Computed values

We ran GGA-PBEsol on M′-NdO₄Ta and found that its unit-cell parameter a is 5.208 Å, its cell parameter along the b axis is 5.577 Å, its unit cell dimension c is 5.383 Å, its crystal density is 8.330 g cm⁻³, its average nearest-neighbor distance ⟨dNN⟩ is 1.997 Å and its interaxial angle β in the conventional cell is 97.14 degrees. As measured, it has a = 5.244, b = 5.597, c = 5.428 Å (X-ray diffraction, on the paper's own axes).
When Mg₅O₆Zn (C2/m, monoclinic) is calculated with GGA-PBE, the unit-cell parameter a is 15.66 Å, the cell parameter along the b axis is 3.016 Å, the unit cell dimension c is 5.219 Å, the crystal density is 4.044 g cm⁻³, the average nearest-neighbor distance ⟨dNN⟩ is 2.121 Å and the average bond length from Zn to its 6 closest atoms is 2.161 Å.
We ran GGA-PBE on NaAgTe (P4/nmm) and found that its unit-cell parameter a is 4.581 Å and its unit cell dimension c is 7.502 Å.
When Si substituting for P (next to 2 Nb and 4 Ta) in TaNbAsP (Cm) (25% Si) is calculated with GGA-PBE, the unit-cell parameter a is 12.04 Å, the cell parameter along the b axis is 3.417 Å, the unit cell dimension c is 6.864 Å, the average nearest-neighbor distance at the 6-coordinate dopant site is 2.579 Å and the relative change in volume per atom is 0.768 %.
We ran GGA-PBE on NTa (P6₃/mmc, hexagonal) and found that its unit-cell parameter a is 2.934 Å and its unit cell dimension c is 11.71 Å.
We ran GGA-PBE on C₂TaV (P4/mmm, tetragonal) and found that its unit-cell parameter a is 3.081 Å and its unit cell dimension c is 4.340 Å.
When Mg substituting for Zn in wurtzite ZnO (P63mc) (25% Mg) is calculated with GGA-PBE, the unit-cell parameter a is 3.293 Å, the unit cell dimension c is 5.260 Å, the average nearest-neighbor distance at the 4-coordinate dopant site is 1.989 Å and the relative change in volume per atom is -0.502 %.
When B replacing C (BC) in CLi₂Se₃ (P6₃/mcm, hexagonal) (with 16.7% boron) is calculated with r2SCAN meta-GGA, the unit-cell parameter a is 6.163 Å, the unit cell dimension c is 6.924 Å, the average nearest-neighbor distance at the 3-coordinate dopant site is 1.952 Å and the relative change in volume per atom is 0.710 %.
We ran PBE+D3(BJ) on Bi₅SbTe₉ (Cm, monoclinic) and found that its unit-cell parameter a is 7.564 Å, its cell parameter along the b axis is 13.10 Å, its unit cell dimension c is 10.40 Å, its crystal density is 7.686 g cm⁻³, its average nearest-neighbor distance ⟨dNN⟩ is 3.073 Å and its interaxial angle β in the conventional cell is 104.0 degrees.
When Au replacing Zn (AuZn) in chalcopyrite GeP₂Zn (with 25% gold) is calculated with r2SCAN meta-GGA, the unit-cell parameter a is 5.439 Å, the unit cell dimension c is 10.85 Å, the average nearest-neighbor distance at the 4-coordinate dopant site is 2.396 Å and the relative change in volume per atom is 0.907 %.
We ran GGA-PBEsol on Se substituting for P (site 2 of 2) in In3P2As (P3m1) (1 in 8) and found that its unit-cell parameter a is 4.247 Å, its unit cell dimension c is 10.31 Å, its average nearest-neighbor distance at the 4-coordinate dopant site is 2.734 Å and its relative change in volume per atom is 2.294 %.
When TiSi4C5 (R3m) is calculated with GGA-PBEsol, the unit-cell parameter a is 3.118 Å and the unit cell dimension c is 38.79 Å.
When C₂TiZr (P4/mmm, tetragonal) is calculated with GGA-PBE, the unit-cell parameter a is 3.218 Å, the unit cell dimension c is 4.530 Å, the crystal density is 5.775 g cm⁻³, the average nearest-neighbor distance ⟨dNN⟩ is 2.265 Å and the minimum distance between any two atoms is 2.265 Å.
When InAl3Sb4 (Pmm2) is calculated with GGA-PBE, the unit-cell parameter a is 4.482 Å, the cell parameter along the b axis is 8.955 Å and the unit cell dimension c is 6.309 Å.
We ran GGA-PBEsol on Cl₈FeMnNa₄ (P2/m, monoclinic) and found that its unit-cell parameter a is 6.840 Å, its cell parameter along the b axis is 3.797 Å, its unit cell dimension c is 11.66 Å and its interaxial angle β in the conventional cell is 90.46 degrees.
We ran GGA-PBE on B2 AlNi (Pm-3m, cubic) and found that its unit-cell parameter a is 2.893 Å, its crystal density is 5.877 g cm⁻³, its average nearest-neighbor distance ⟨dNN⟩ is 2.505 Å and its average bond length from Ni to its 8 closest atoms is 2.505 Å. As measured, it has a = 2.88 Å (B2, kappa-iii precipitate in cast nickel-aluminium bronze) and a density of 5.9 g/cm³ (298 K).
When pyrite-type ZnSe2 (Pa-3) is calculated with GGA-PBEsol, the unit-cell parameter a is 6.233 Å. In the lab, it shows a = 6.29 Å (pyrite, synthesized under high pressure).
When GeSi (Pnma, orthorhombic) is calculated with GGA-PBE, the unit-cell parameter a is 6.530 Å, the cell parameter along the b axis is 3.946 Å and the unit cell dimension c is 6.845 Å.
We ran GGA-PBEsol on SnSiO4 (P21/c) and found that its unit-cell parameter a is 5.277 Å, its cell parameter along the b axis is 4.550 Å, its unit cell dimension c is 5.287 Å, its crystal density is 5.925 g cm⁻³, its average nearest-neighbor distance ⟨dNN⟩ is 1.822 Å and its interaxial angle β in the conventional cell is 111.5 degrees.
When a sheet of Ta2PdS6 is calculated with GGA-PBEsol, the unit-cell parameter a is 3.233 Å, the cell parameter along the b axis is 18.02 Å and the separation of the outermost nuclei along the surface normal is 3.654 Å.
When Li2AgAuO2 (Fmmm) is calculated with GGA-PBEsol, the unit-cell parameter a is 3.840 Å, the cell parameter along the b axis is 12.56 Å and the unit cell dimension c is 13.03 Å.
We ran GGA-PBEsol on a (110) film of NbRh (about 8 Å thick) and found that its unit-cell parameter a is 3.827 Å, its cell parameter along the b axis is 4.000 Å, its average nearest-neighbor distance ⟨dNN⟩ is 2.715 Å and its separation of the outermost nuclei along the surface normal is 5.855 Å.
When Ta replacing Nb (TaNb) in WC-type NNb (with 25% tantalum) is calculated with r2SCAN meta-GGA, the unit-cell parameter a is 2.950 Å, the unit cell dimension c is 2.880 Å, the average nearest-neighbor distance at the 6-coordinate dopant site is 2.223 Å and the relative change in volume per atom is -0.096 %.
We ran GGA-PBEsol on I replacing Cl (ICl) (next to 4 Cs and 2 Rb) in Cl₂CsRb (P4/mmm, tetragonal) (sublattice concentration 1/16) and found that its unit-cell parameter a is 4.811 Å, its unit cell dimension c is 6.765 Å, its average nearest-neighbor distance at the 6-coordinate dopant site is 3.550 Å and its relative change in volume per atom is 2.670 %.
We ran GGA-PBE on Li₅O₅Ta (C2/m, monoclinic) and found that its unit-cell parameter a is 9.816 Å, its cell parameter along the b axis is 4.024 Å, its unit cell dimension c is 5.844 Å and its interaxial angle β in the conventional cell is 108.7 degrees.
When Si substituting for P (site 4 of 5) in In4GaP5 (R3m) (6.67% Si) is calculated with GGA-PBEsol, the unit-cell parameter a is 4.101 Å, the unit cell dimension c is 50.21 Å, the average nearest-neighbor distance at the 4-coordinate dopant site is 2.483 Å and the relative change in volume per atom is 0.232 %.
We ran GGA-PBE on F replacing O (FO) (site 1 of 5) in Mg₂O₅Zn₃ (R3m, rhombohedral) (with 20% fluorine) and found that its unit-cell parameter a is 3.310 Å, its unit cell dimension c is 42.65 Å, its average nearest-neighbor distance at the 4-coordinate dopant site is 2.229 Å and its relative change in volume per atom is 9.844 %.
We ran GGA-PBE on Ge replacing Al (GeAl) (next to 6 Al and 6 Zn) in Al₅Zn₂ (C2/m, monoclinic) (with 10% germanium) and found that its unit-cell parameter a is 9.673 Å, its cell parameter along the b axis is 2.840 Å, its unit cell dimension c is 8.382 Å, its average nearest-neighbor distance at the 12-coordinate dopant site is 2.875 Å and its relative change in volume per atom is 1.156 %.
When HgTe₂Zn (R3m, rhombohedral) is calculated with r2SCAN meta-GGA, the unit-cell parameter a is 4.478 Å and the unit cell dimension c is 22.04 Å.
We ran GGA-PBEsol on HfNTi (Cmmm, orthorhombic) and found that its unit-cell parameter a is 6.948 Å, its cell parameter along the b axis is 7.491 Å, its unit cell dimension c is 3.122 Å, its crystal density is 9.824 g cm⁻³, its average nearest-neighbor distance ⟨dNN⟩ is 2.119 Å and its minimum distance between any two atoms is 2.084 Å.
When AlSe (C2/m, monoclinic) is calculated with r2SCAN+D3(BJ), the unit-cell parameter a is 10.13 Å, the cell parameter along the b axis is 3.751 Å, the unit cell dimension c is 5.731 Å, the crystal density is 3.358 g cm⁻³, the average nearest-neighbor distance ⟨dNN⟩ is 2.449 Å and the interaxial angle β in the conventional cell is 105.8 degrees.
When Li substituting for Pt (next to 5 Al, 3 Cu and 3 Pt) in Pt2CuAl2 (P3m1) (1 in 12) is calculated with GGA-PBEsol, the unit-cell parameter a is 4.146 Å, the unit cell dimension c is 5.177 Å, the average nearest-neighbor distance at the 11-coordinate dopant site is 2.599 Å and the relative change in volume per atom is -0.616 %.